Q: What does HSE06 give for the (010) Sb2SeTe2 surface (Cm) (8.4-Å-thick slab)?
A: The theoretical VBM–CBM gap is 1.43 eV.
As measured, bulk Sb2SeTe2 (alloy, R-3m) has a band gap of 0.38 eV (4.2 K, infrared transmission).